Simulation summary

1. SbB<sub>3</sub>O<sub>6</sub> (space group C2, monoclinic): PBE0 calculated smallest direct gap 6.535 eV
2. RbLiGeF<sub>6</sub> (space group P312, trigonal), strained +3.6% in shear between [0001] and [1-100]: r2SCAN+D3(BJ) calculated smallest direct gap 7.331 eV
3. silver aluminate (space group Pna2<sub>1</sub>, orthorhombic): evGW@r2SCAN calculated smallest direct gap 3.429 eV
4. ordered Mg<sub>0.5</sub>Zn<sub>0.5</sub>Se<sub>0.25</sub>Te<sub>0.75</sub> (space group P-4m2, tetragonal), strained +2.25% in shear between [100] and [001]: r2SCAN0 calculated smallest direct gap 3.515 eV, energy relative to the unstrained cell 1.145 meV/atom, shear stress 0.559 GPa
5. CsAuMgTe<sub>2</sub> (space group Cmme, orthorhombic): EV93 calculated smallest direct gap 2.860 eV
6. GaAl5P6 (space group P-4m2): DFT-LDA calculated smallest direct gap 1.446 eV
7. hafnium diselenide (space group Pbca, orthorhombic): HSE06 hybrid DFT calculated smallest direct gap 1.569 eV [expt.: HfSe2 (1T, P-3m1): smallest direct gap = 2.02 eV (reflectivity)]
8. B4CO4 (space group I-4): r2SCAN meta-GGA calculated smallest direct gap 6.401 eV
9. 2H-molybdenum ditelluride, [1-100] axis strained uniaxially by +1.5%: HSE12s calculated smallest direct gap 1.230 eV [expt.: unstrained MoTe2 (P63/mmc): smallest direct gap = 1.06 eV (spectroscopic ellipsometry)]
10. calcium arsenide (space group P-3m1, trigonal): HSE06 hybrid DFT calculated smallest direct gap 1.887 eV
11. ordered In<sub>0.25</sub>Ga<sub>0.75</sub>P<sub>0.25</sub>As<sub>0.75</sub> (space group P3m1, trigonal): HSE06 hybrid DFT calculated smallest direct gap 0.788 eV
12. Zn2HfO4 (space group C2/m), +1% biaxial strain in the (010) plane, other dimensions held: HSE06 hybrid DFT calculated smallest direct gap 4.469 eV, energy relative to the unstrained cell 2.685 meV/atom, mean in-plane stress, positive in tension 3.298 GPa
13. Ag2NaNbSe4 (space group I-42m), on the lattice of K2NaNbSe4: HISS calculated smallest direct gap 1.865 eV
14. InGaO<sub>3</sub> (space group R3c, rhombohedral), biaxially strained by +1.5% in the (0001) plane, cell otherwise fixed: HSE06 hybrid DFT calculated smallest direct gap 3.239 eV [expt.: unstrained InGaO3 (β-Ga2O3 type, C2/m): band gap = 3.3 eV (approximate)]
15. orthorhombic lanthanum yttrium oxide, -2.4% (001) biaxial strain: r2SCAN+D3(BJ)-ATM calculated smallest direct gap 4.950 eV
16. RbMgAs<sub>3</sub>O<sub>6</sub> (space group R3, rhombohedral): DD-r2SCANH calculated smallest direct gap 6.657 eV
17. TaRuAs (space group F-43m, cubic): HSE06 hybrid DFT calculated smallest direct gap 1.773 eV
18. ordered Ga<sub>0.5</sub>Al<sub>0.5</sub>N (space group R3m, rhombohedral), biaxially strained by +2% in the (0001) plane, cell otherwise fixed: HSE06 hybrid DFT calculated smallest direct gap 3.741 eV
19. ordered Cd<sub>0.4</sub>Mg<sub>0.6</sub>S<sub>0.2</sub>Se<sub>0.8</sub> (space group R3m, rhombohedral): DFT (PBEsol) calculated smallest direct gap 1.317 eV
20. Li<sub>2</sub>HgTe<sub>2</sub> (space group I4/mmm, tetragonal): GW (G0W0 from PBEsol) calculated smallest direct gap 1.408 eV, median energy of the optical transitions 5.257 eV
21. Cs5H4F (space group C2/m): DFT (PBEsol) calculated smallest direct gap 2.467 eV
22. RbTl<sub>2</sub>NbSe<sub>4</sub> (space group I-42m, tetragonal), P = 1 GPa: r2SCANh calculated smallest direct gap 2.717 eV
23. K<sub>2</sub>CdSnS<sub>4</sub> (space group C2, monoclinic): RS-DDH calculated smallest direct gap 3.570 eV
24. 2H-YCuO2 (space group P63/mmc), at 2.5 GPa: PBE0 calculated smallest direct gap 4.952 eV
25. AlGa2N3 (space group Imm2): HSE06 hybrid DFT calculated smallest direct gap 3.773 eV [expt.: AlGa2N3 (alloy, P63mc): band gap = 4.09 eV (film, photoluminescence peak)]
26. cubic boron phosphide, biaxially strained by -3.6% in the (111) plane, cell otherwise fixed: DD-RSH-CAM calculated smallest direct gap 3.881 eV [expt.: BP (F-43m): smallest direct gap = 4.25 eV (film, photo- and electroreflectance)]
27. AgGaPH (space group P3m1, trigonal), constrained to the KGaPH lattice: SOGGA11-X calculated smallest direct gap 3.215 eV
28. magnesium orthotitanate (space group P-3m1, trigonal): evGW0@r2SCAN calculated smallest direct gap 7.404 eV
29. tellurium trioxide (space group R-3c, rhombohedral), -4.5% (11-20) biaxial strain: r2SCAN0+SOC calculated smallest direct gap 4.710 eV
30. aluminum nitride (space group Fm-3m, cubic): B1WC calculated smallest direct gap 7.374 eV [expt.: AlN (F-43m): smallest direct gap = 5.93 eV (film, spectroscopic ellipsometry)]
31. ordered Si<sub>0.5</sub>Ge<sub>0.5</sub> (space group Imm2, orthorhombic): HSE06 hybrid DFT calculated smallest direct gap 1.672 eV
32. ordered GaAs<sub>0.8</sub>Sb<sub>0.2</sub> (space group R3m, rhombohedral), P = 3 GPa: r2SCAN meta-GGA calculated smallest direct gap 0.264 eV